Simulation summary

At the HSE level, a neutral vacant Au site (VAu) (site 2 of 6) in Au₁₂AgIn₃ (Amm2) (cell size N_atoms = 32) shows a density of states within about 0.4 eV of the Fermi level of 0.259 states/eV per atom. According to rVV10, the neutral Sb self-interstitial (Sbᵢ) in YSb₄Te₇ (P3̄m1) (cell size N_atoms = 36) has a density of states within about 0.4 eV of the Fermi level of 0.243 states/eV per atom. According to HSE, Mg₉AlPd₄Cu₂ (P1) (dopants on mutually distant sites) has a density of states within about 0.4 eV of the Fermi level of 0.292 states/eV per atom. According to HSE, a Ga dopant on a B site (GaB) in FeNiB (Pnma) (Ga doping level: 25%) has a density of states within about 0.4 eV of the Fermi level of 0.215 states/eV per atom, a spin polarisation near the Fermi level of -31.21 %, a net spin moment of the cell of 11.86 μB and a largest spin moment on one atom of 3.133 μB. At the r²SCAN level, Pt₄SSe₅Te₂ (P1) shows a density of states within about 0.4 eV of the Fermi level of 0.265 states/eV per atom. According to GGA-PBEsol, a Co dopant on an Ir site (CoIr) (site 2 of 3) in Sc₃Ir₂Ni (P3̄m1) (sublattice concentration 1/12) has a density of states within about 0.4 eV of the Fermi level of 0.500 states/eV per atom. At the HSE03 level, neutral O at an interstitial site (Oᵢ) in Ag₄Cu₃ (I4mm) (cell size N_atoms = 35) shows a density of states within about 0.4 eV of the Fermi level of 0.218 states/eV per atom. According to GGA-PBEsol, a neutral Se vacancy in NpOSe (P4/nmm) (24-atom cell) (remark: doubtful) has a density of states within about 0.4 eV of the Fermi level of 1.776 states/eV per atom and a spin polarisation near the Fermi level of 99.75 %. According to r²SCAN, Ta₃NbAs₂P₂ (Cm) has a density of states within about 0.4 eV of the Fermi level of 0.184 states/eV per atom and an energy of mixing from Nb2AsP and Ta2AsP in the Cm structure of 0.040 meV/atom. At the HSE level, a neutral vacant Se site (VSe) in AgGa₂Se₄ (P4̄2m) (cell size N_atoms = 28) shows a density of states within about 0.4 eV of the Fermi level of 0.295 states/eV per atom. According to r²SCAN, S substituting for O (next to 4 La) in La2Mo2O7 (I41/amd) (1 in 28) has a density of states within about 0.4 eV of the Fermi level of 0.246 states/eV per atom, a spin polarisation near the Fermi level of 99.99 %, a net spin moment of the cell of 16 μB and a largest spin moment on one atom of 1.360 μB. According to r²SCAN, Mg7Zn (P3m1) has a density of states within about 0.4 eV of the Fermi level of 0.324 states/eV per atom. According to BEEF-vdW, a Ni dopant on a Fe site (NiFe) (next to 8 Fe) in D03 Fe₃Ga (sublattice concentration 1/24) has a density of states within about 0.4 eV of the Fermi level of 1.003 states/eV per atom, a spin polarisation near the Fermi level of -49.52 %, a net spin moment of the cell of 49.94 μB and a largest spin moment on one atom of 2.427 μB. At the GGA-PBEsol level, Co₃Sn₂ (R3̄m) shows a density of states within about 0.4 eV of the Fermi level of 1.292 states/eV per atom, a spin polarisation near the Fermi level of -34.94 % and a largest spin moment on one atom of 0.457 μB. At the MVS level, a Sn dopant on an Y site (SnY) in ThSi2-type YSi₂ (I4₁/amd) (sublattice concentration 1/10) shows a density of states within about 0.4 eV of the Fermi level of 0.411 states/eV per atom. According to HISS+SOC, Hf₃TaS₂Te₃Se₃ (Pm) has a density of states within about 0.4 eV of the Fermi level of 0.236 states/eV per atom. At the WC level, a neutral Ca-on-Sr antisite (CaSr) in SrCaAuSi₃ (Fmmm) (cell size N_atoms = 24) shows a density of states within about 0.4 eV of the Fermi level of 0.239 states/eV per atom. Measurements on Co (cubic close-packed (fcc), nanocrystalline, Fm-3m) find an ordered moment of 1.8 μB (film, 21.6 nm, for Co, 300 K, SQUID magnetometry). According to MS0, beta-Co has a density of states within about 0.4 eV of the Fermi level of 0.637 states/eV per atom, a spin polarisation near the Fermi level of -49.72 % and a largest spin moment on one atom of 1.749 μB. According to rVV10, a Na dopant on a Zr site (NaZr) in CdI2-type ZrTe₂ (sublattice concentration 1/9) has a density of states within about 0.4 eV of the Fermi level of 0.401 states/eV per atom. At the GGA-PBEsol level, Sc₈Sn₃Bi (I4mm) shows a density of states within about 0.4 eV of the Fermi level of 0.909 states/eV per atom and an energy of mixing from Sc2Sn and Sc2Bi in the P4/nmm structure of -7.084 meV/atom. At the HSE level, a neutral vacant S site (VS) (next to 3 Nb) in PtNb₂S₄Se₂ (C2/m) (cell size N_atoms = 27) shows a density of states within about 0.4 eV of the Fermi level of 0.195 states/eV per atom. According to LDA, Ni₂Si₃ (P6₃/mmc) has a density of states within about 0.4 eV of the Fermi level of 0.283 states/eV per atom. According to HSE, a S dopant on a N site (SN) (site 3 of 3) in AlB₃N₃As (Pm) (sublattice concentration 1/12) has a density of states within about 0.4 eV of the Fermi level of 0.146 states/eV per atom. According to OFR2, PtIn5 (Fmmm) has a density of states within about 0.4 eV of the Fermi level of 0.248 states/eV per atom.